Compound	Symmetry	Functional	r2SCAN Reuss-averaged bulk modulus at 300 K [GPa]	measured
rock-salt MnN	Fm-3m	r2SCAN, Reuss's bound at 300 K	193.4	MnN (I4/mmm): bulk modulus = 173 GPa (powder, X-ray diffraction in a diamond anvil cell)
TiVN	P4/nmm	r2SCAN, Reuss's bound at 300 K	233.0	-
Ge5 Ti6	Ibam	r2SCAN, Reuss's bound at 300 K	131.8	-
Mg2 Si2 Sm1	P4/mmm	r2SCAN, Reuss's bound at 300 K	69.7	-
scheelite-type SmAsO₄	-	r2SCAN, Reuss's bound at 300 K	147.9	-
rock-salt TiN	Fm-3m	r2SCAN, Reuss's bound at 300 K	284.0	bulk modulus = 288 GPa (rock salt (B1))
Bi2 Mg4 O9	P3̄c1	r2SCAN, Reuss's bound at 300 K	133.7	-
HgGaSbTe	R3m	r2SCAN+rVV10, Reuss's bound at 300 K	47.1	-
Hg1 Te2 Zn1	P4̄m2	r2SCAN+rVV10, Reuss's bound at 300 K	46.3	-
Ca2 La1 Si4	Immm	r2SCAN, Reuss's bound at 300 K	64.6	-